Ba5 P4 in #64 ((001) biaxial strain, ε = +1.5%) was studied in PBEsol, where its volume equals 31.9 A^3/atom. When unstrained Ba5 P4 (Pnma) is measured, the volume is 32.10 Å³/atom (diffraction).